DFT results

When CF4 (C2/c) is measured, a = 8.435, b = 4.32, c = 8.48 Å (diffraction, on the paper's own axes). We ran HSE06+D3 on α-tetrafluoromethane (space group No. 15) (at 0.5 GPa) and found that its lattice constant a is 8.378 Å, its lattice constant b is 4.208 Å, its lattice constant c is 8.188 Å, its density is 2.321 g/cm³, its mean distance to the nearest neighbour is 1.325 Å and its shortest distance from F to its first shell of neighbours is 1.325 Å.

When BaSb3 (space group P21/c) is calculated with B1WC, the calculated band gap is 1.03 eV.